Simulation summary

[r2SCAN+D3(BJ)-ATM] Ti4Zn in I4/mmm, no. 139, -1.2% biaxial strain in the (100) plane: cell volume per atom = 16 Å3/atom
[r2SCAN] Ba2ZnO3 in C2/c: cell volume per atom = 17 Å3/atom [experiment: volume = 17.36 Å³/atom (diffraction)]
[MACE-MPA-0 (machine-learned potential)] LiCN in Pmmn, no. 59 (remark: doubtful: it relaxed to a cell whose proportions differ from the given one's by over 8%): cell volume per atom = 11 Å3/atom [experiment: LiCN (Pnma): volume = 17.69 Å³/atom (diffraction)]
[N12] SrAl2B2O7 in R32: cell volume per atom = 14 Å3/atom [experiment: volume = 13.84 Å³/atom (diffraction)]